| compound | space group | system | functional | remark | result | experiment |
|---|---|---|---|---|---|---|
| Cs2Pb2Br5I | Cmmm | +1.6% biaxial strain in the (010) plane | PBEsol | - | volume 43.1 A^3/atom | - |
| Cd3 Ge1 O6 Zn2 | P3m1, trigonal | - | MACE-MPA-0 (machine-learned potential) | - | heat of formation -1.24 eV atom⁻¹ | - |
| tetragonal rutile tin dioxide | - | under biaxial strain of +1% in the (001) plane | PBE+D3 | without LO-TO splitting | ω_max(Γ) 683 cm⁻¹ | unstrained SnO2 (rutile, P42/mnm): highest zone-centre phonon 776 cm⁻¹ (single crystal, B2g, Raman) |
| Hf2 Y1 | R-3m, rhombohedral | - | PBEsol | - | mass density 10.27 g/cm^3; ⟨dNN⟩ 3.093 Å; length of lattice vector a 3.257 Å; c lattice constant 23.56 Å; ⟨d⟩ from the Hf site to its 12 NNs 3.214 Å | - |
| BaCo2AsPO8 | R3 | - | PBE | - | volume 13.1 A^3/atom | - |
| Au3 Cu5 Sb8 | P-3m1, trigonal | under biaxial strain of +1% in the (0001) plane | r²SCAN | - | out-of-plane strain ε⊥ for the (0001) orientation -0.929 % | - |
| Ge1 Si7 | R3m, rhombohedral | +2% biaxial (0001) strain at constant perpendicular cell length | GFN1-xTB (tight binding) | - | electron band mass 0.36 mₑ | - |
| Al2 Ga1 In4 P7 | R3m, rhombohedral | [11-20] axis strained by +3%, remaining dimensions unchanged | SevenNet-0+D3(BJ) (machine-learned potential) | - | E(ε) − E(0) 7.052 meV atom⁻¹; uniaxial stress (tension positive) 3.223 GPa | - |
| KNaBiNbO6 | Pmmm | - | PBE | doubtful | near-Fermi-level density of states (DOS, window half-width ≈ 0.2 eV) 0.098 states/eV per atom | - |
| Al1 Ga2 N3 | P-3m1, trigonal | with the lattice vectors of AlSc2N3 | PBE | - | electron band mass 0.23 mₑ | - |
| Pb2HfNbO6 | P4/mmm | - | r²SCAN | - | mass density 9.439 g/cm^3; ⟨dNN⟩ 2.207 Å; length of lattice vector a 4.094 Å; c lattice constant 8.205 Å; ⟨d⟩ from the Nb site to its 6 NNs 2.037 Å | - |
| Pb2 Th1 | P4/nmm, tetragonal | - | PBEsol | - | bulk modulus B0 68 GPa | - |
| sodium peroxide | Immm, orthorhombic | - | optB86b-vdW | - | electron band mass 0.77 mₑ | - |
| K2MgCoF6 | P4/mmm | - | r²SCAN | - | maximum spin magnetic moment on a single atom 2.720 Bohr magnetons | - |
| Ge2 S1 Sb2 Te4 | Cm, monoclinic | - | LDA | doubtful: it includes the strain energy of another functional's geometry | heat of formation -0.04 eV atom⁻¹ | - |
| silica | Ima2, orthorhombic | under biaxial strain of -3.6% in the (001) plane | PBEsol | - | maximum first-shell O–neighbour separation r_max 1.626 Å; out-of-plane strain ε⊥ for the (001) orientation -0.167 % | - |
| Ga4 Se1 Te5 | Cm, monoclinic | under an applied pressure of 4 GPa | r²SCAN+D3(BJ) | - | volume 24.5 A^3/atom | - |
| La2RuScO6 | Fm-3m | - | LDA | - | volume 12.2 A^3/atom | - |
| Fe5Co2PdNi2 | P4/mmm | at 6 GPa | vdW-DF-cx | - | net magnetic moment μ 1.87 μB per atom | - |
| Ge1 O8 Ti2 Zr1 | P2, monoclinic | -1.5% strain applied along the [010] axis | PBE | doubtful | harmonic mean of the directional hole effective masses 4.019 mₑ | - |
| InGaAl2N4 | P-42m | +0.8% uniaxial strain along [001] | PET-OMat-S (machine-learned potential) | - | E(ε) − E(0) 0.410 meV atom⁻¹; uniaxial stress (tension positive) 1.323 GPa | - |
| Hf1 Si4 Ti1 | Amm2, orthorhombic | shear strain of +2.4% between the [010] and [100] directions | PET-OMat-S (machine-learned potential) | - | E(ε) − E(0) 3.005 meV atom⁻¹; τ_shear 2.583 GPa | - |
| ferroelectric sodium nitrite | - | - | PET-OMAD-S (machine-learned potential) | - | volume 13.4 A^3/atom | volume 13.83 Å³/atom (diffraction) |
| Pb2SeSO6 | Pm | +2% biaxial strain in the (010) plane, other dimensions held | HSE06@PBE | - | computed bandgap energy 4.08 eV | - |